Simulation summary

When ZnMnO2F2 [Cmmm] is calculated with MS-PBEl, the N(E) within ~0.2 eV of E_F is 0.299 states/eV per atom, the spin polarization near the Fermi level is 90.21 % and the largest local spin magnetic moment μ_spin is 3.032 Bohr magnetons. When ordered SrTe0.25Se0.75 [P4/mmm] is calculated with r²SCAN, the calculated band gap E_g is 2.37 eV. When LiMgPdSn-type CrFeCoGe (+1.6% biaxial strain parallel to (001), zero out-of-plane strain) is calculated with LDA, the magnetization M is 0.75 μB/atom. Experiment gives unstrained CrFeCoGe (F-43m) a saturation moment per atom of 0.75 μB (polycrystal, 5 K, M(H) in a PPMS). We ran r2SCAN+SOC on Lu6Zn4CdSi [Cmmm] (lattice parameters set to Sc6Zn4CdSi values) and found that its N(E) within ~0.4 eV of E_F is 0.543 states/eV per atom.